Simulation summary

formula	space group	system	method	remark	work function [eV]	measured
Mg2LaPd2	I4/mmm	(100) surface, 8.2 Å film	GGA-PBEsol	-	3.6	-
Y3PSb2	I4/mmm	(001) surface, 8.9 Å film	GGA-PBEsol	-	4.3	-
TaW4Mo4	I4/mmm	(100) surface, 18.9 Å film	r2SCAN meta-GGA	-	4.1	-
(110) tetragonal TaNb4CN4 surface	#107	8.8 Å thin film	GGA-PBEsol	-	3.4	-
(10-10) trigonal Mg2Pd3Sn surface	#164	15.6 Å thin film	GGA-PBEsol	-	3.8	-
(110) tetragonal Zr2MnCu surface	#123	4.5 Å thin film	TASK	-	3.4	-
(100) tetragonal YPt2Cu2 surface	#139	5.6 Å thin film	HSE06 hybrid DFT	doubtful	3.8	-
(001) monoclinic AgInSn3 surface	#12	5.8 Å thin film	HSE06 hybrid DFT	doubtful	4.2	-
(110) tetragonal Hf5Mn4Ga surface	#123	4.5 Å thin film	HISS	-	4.3	-
(100) tetragonal MgMnSi surface	#129	7.6 Å thin film	HSEsol	doubtful	4.1	-
(110) cubic LiMoOsAl surface	#216	10.6 Å thin film	vdW-DF-cx	-	3.8	-
(110) cubic MnAu2Zn surface	#225	4.4 Å thin film	r2SCAN meta-GGA	-	4.4	-
SrSiAs2O8	-	(100) film, about 12 Å thick (on the ordered crystal's own axes), with Se for the outermost O	GAM	-	6.2	-
La2Ir2Cu	Immm	(100) surface, 4.3 Å film	BEEF-vdW	-	2.9	-
(311) bcc Cr surface	-	6.4 Å thin film	HSE12s	-	4.1	Cr (Im-3m): work function = 4.5 eV
(101) tetragonal RuIr5Ga4 surface	#123	11.2 Å thin film	vdW-DF-cx	-	4.5	-
(110) tetragonal Ir5CuAl4 surface	#123	8.4 Å thin film	r2SCAN meta-GGA	-	5.1	-
(100) tetragonal WFe2Ni surface	#119	3.6 Å thin film	r2SCAN+rVV10	-	4.6	-
Fe11Si	Cmmm	(010) surface, 5.9 Å film	r2SCAN meta-GGA	-	4.9	-
(100) tetragonal Zr2AuGe2 surface	#127	6.8 Å thin film	DFT-LDA	-	3.7	-
(101) tetragonal ordered Nb2W2.5Mo0.5 surface	#123	12.5 Å thin film	AM05	-	3.1	-
(100) tetragonal YIr2P2 surface	#129	6.1 Å thin film	r2SCAN meta-GGA	-	4.2	-
(0001) hexagonal In2Se surface	#194	11.3 Å thin film	GGA-PBEsol	-	3.6	-
(100) tetragonal La4CoBi2 surface	#139	12.4 Å thin film	SOGGA	-	2.9	-